Calculated properties

When TaNO (P21/c) is measured, the band gap is 2.5 eV.
Q: What does DFT-PBEsol give for beta-TaNO in P21/c?
A: The computed band gap is 1.8 eV.

Measurements on TaAs2 (C2/m) find a = 9.35, b = 3.388, c = 7.76 Å (on the paper's own axes) and a density of 10.34 g/cm³ (NbAs2 type, X-ray density, X-ray diffraction).
Task: estimate the DFT (r2SCAN) result for TaAs2 (tantalum diarsenide) in #12.
Answer: unit cell dimension a 9.370 Å, unit-cell edge length b 3.419 Å, unit-cell edge length c 7.803 Å, crystallographic density Dx 10.13 g/cm³, average nearest-neighbor distance 2.603 Å and angle between the a and c axes of the conventional cell 119.8 degrees

Task: estimate the DFT-PBEsol result for Ga3In2AlP6 in #8.
Answer: crystallographic density Dx 4.139 g/cm³, average nearest-neighbor distance 2.380 Å, unit cell dimension a 13.10 Å, unit-cell edge length b 3.945 Å, unit-cell edge length c 11.19 Å and angle between the a and c axes of the conventional cell 115.3 degrees

Q: What does DFT-PBE give for a Co3Ir2(001) slab in #71 (t_film = 6.5 Å)?
A: The DOS near EF (about ±0.2 eV) is 1.619 states/eV per atom, the spin polarization near the Fermi level is -20.18 % and the maximum local spin moment is 1.760 μB.

Q: What does DFT-PBEsol give for the (111) facet of auricupride (Cu3Au) (t_film = 4.3 Å) (remark: doubtful: the k-mesh, or the interpolation on it, may be too coarse)?
A: The specific surface energy is 1.4 J/m².

Q: What does DFT-PBE give for a neutral Zn-on-Pt antisite in L12 Pt3Zn in Pm-3m (32-atom cell, Pt-rich) (remark: doubtful: it includes the strain energy of another functional's geometry)?
A: The defect formation energy is 0.6 eV.

Task: estimate the hybrid DFT (HSE06) result for a neutral Se-on-W antisite defect (next to 6 Se) in W2SSe3 in #156 (24-atom supercell) (remark: doubtful).
Answer: M_tot per cell 0.500 μB and maximum local spin moment 0.123 μB

Task: estimate the DFT-PBE result for IrTiSi2 in #31.
Answer: cell volume per atom 14 Å3/atom

Q: What does DFT-PBEsol give for Zr substituting for Ta in Li2TaNbO6 in R3 (1 in 4)?
A: The unit cell dimension a is 5.153 Å, the unit-cell edge length c is 13.88 Å, the doped-site bond distance d_avg, averaged over the 6 nearest neighbours is 2.081 Å and the atomic volume change ΔΩ/Ω0 is 1.199 %.

Q: What does DFT-PBEsol give for Al2Ru3Si in #164?
A: The crystallographic density Dx is 8.337 g/cm³, the average nearest-neighbor distance is 2.530 Å, the unit cell dimension a is 4.163 Å, the unit-cell edge length c is 5.113 Å, the mean Al–neighbor distance (8 nearest neighbors) is 2.561 Å and the mean Si–neighbor distance (8 nearest neighbors) is 2.536 Å.

Task: estimate the DFT (LDA) result for the (110) facet of NbP (niobium phosphide) in #109 (t_film = 5.9 Å) (remark: doubtful: it includes the strain energy of another functional's geometry).
Answer: specific surface energy 2.6 J/m²

In experiments on Ge2SSe (alloy, Pnma), the ionisation energy is 5.6 eV (XPS).
Task: estimate the DFT (LDA) result for an atomically thin sheet of Ge2SSe in #11 (3L).
Answer: IP 4.9 eV